Computed values

PBEsol gives Pt₆GeSi₂ (Fmmm) (under biaxial strain of +1.6% in the (001) plane) a density of states within about 0.2 eV of the Fermi level of 0.260 states/eV per atom, an energy relative to the unstrained cell of 9.985 meV/atom and a mean in-plane stress, positive in tension of 6.333 GPa. TASK gives antifluorite dimagnesium carbide (under biaxial strain of -0.75% in the (001) plane) (remark: doubtful) an electron effective mass of 0.25 electron masses. r2SCAN+rVV10 predicts that Ti₅WCo₄ (P4/mmm) has a density of states within about 0.2 eV of the Fermi level of 0.964 states/eV per atom. PBEsol gives Eu₃SnZnTe₅ (R3m) a lattice constant a of 4.399 Å, a lattice constant c of 54.51 Å, a density of 6.969 g/cm³, a mean distance to the nearest neighbour of 3.097 Å, a shortest distance from Eu to its first shell of neighbours of 3.167 Å and a longest distance from Eu to its first shell of neighbours of 3.201 Å. PET-OMAD-S (machine-learned potential) gives InGaS₃ (P6₁) ((0001)-plane biaxial strain: +2%, cell clamped out of plane) an energy relative to the unstrained cell of 3.426 meV/atom and a mean in-plane stress, positive in tension of 1.087 GPa. r2SCAN gives AgInAl₂O₄ (P6̄m2) a volume of 11 Å³ per atom. MACE-MPA-0 (machine-learned potential) predicts that TeSe₃O₈ (C2) has a formation energy of -0.9 eV per atom. vdW-DF-C09 predicts that vanadium diselenide (P3̄m1) (NSP calculation) has a calculated band gap of 0.0 eV. HSE06 predicts that Mg2CuGaSe4 (I-4) (at 4 GPa) has a calculated smallest direct gap of 2.523 eV and a median energy of the optical transitions of 6.991 eV. TM gives ZrNb₂VN₄ (P2/m) (ferromagnetic) a magnetic moment of 0.2 μB per atom. TM predicts that MgHgGe2P4 (I-4) has a calculated band gap of 1.3 eV. PBEsol+D3 gives Hg7STe6 (I-4m2) (remark: doubtful: it includes the strain energy of another functional's geometry) a formation energy of -0.1 eV per atom. PBEsol+SOC predicts that Fe6SiGe (P4/mmm) (spins ferromagnetic) has a density of states within about 0.2 eV of the Fermi level of 0.796 states/eV per atom, a largest spin moment on one atom of 2.544 μB and a largest orbital moment on one atom, in size of 0.049 μB. r2SCAN+D3(BJ) predicts that C₇H₄NiO₂S₇ (C2/c) (at 4 gigapascals) (remark: without LO-TO splitting) has a highest zone-center phonon of 3167 cm⁻¹. WC gives FeGa (Pm3̄m) a magnetic moment of 0.4 μB per atom. OFR2 predicts that Co₂Pd₂Ni₃ (Cm) (applied [010]–[100] shear of +4.5%) has a magnetic moment of 0.9 μB per atom. HSE06 gives NbMo₂Pt₂Ga₆ (Cm) (at the lattice parameters of NbMo₂Pt₂Al₆) (remark: doubtful: this method may have relaxed the cell to another structure than the given one) a density of states within about 0.4 eV of the Fermi level of 0.423 states/eV per atom. r2SCAN predicts that Ga₂AlB₂Sb₅ (R3m) has a volume of 25 Å³ per atom. r2SCAN+D3(BJ) predicts that SNF (P-421c) (at 1 GPa) has a median energy of the optical transitions of 8.840 eV. r2SCAN gives Ta₂WGe₂ (P4/mbm) (under biaxial strain of -1.5% in the (001) plane) a density of states within about 0.2 eV of the Fermi level of 0.477 states/eV per atom, an energy relative to the unstrained cell of 8.304 meV/atom and a mean in-plane stress, positive in tension of -5.503 GPa. PET-MAD-S 1.6 (machine-learned potential) gives cubic Laves phase NbCo₂ (-2.4% [111] uniaxial strain) a volume of 12 Å³ per atom. In experiments on unstrained NbCo2 (Fd-3m), the volume is 12.95 Å³/atom (diffraction). HSE06 predicts that LiNbO3-type zinc metagermanate (R3c) (under biaxial strain of -2.4% in the (112̄0) plane) has a calculated band gap of 4.0 eV. r2SCAN predicts that Ti₃Ta₂NbGe₄ (Amm2) (under biaxial strain of +2% in the (001) plane) has a lattice constant a of 3.567 Å, a lattice constant b of 9.778 Å, a lattice constant c of 9.526 Å, a density of 8.886 g/cm³, a mean distance to the nearest neighbour of 2.588 Å and a shortest distance from Nb to its first shell of neighbours of 2.626 Å. r2SCAN gives cubic hafnium oxide a Poisson's ratio (Hill average) of 0.303, a longitudinal speed of sound in a polycrystal of 6.345 km/s, a transverse speed of sound in a polycrystal of 3.373 km/s and an elastic Debye temperature of 507.8 K. In the lab, HfO2 (P21/c) shows a Debye temperature of 484 K (polycrystal, from elastic constants, from sonic-resonance elastic moduli). In the lab, HfO2 (phase not stated) shows a Poisson's ratio of 0.2.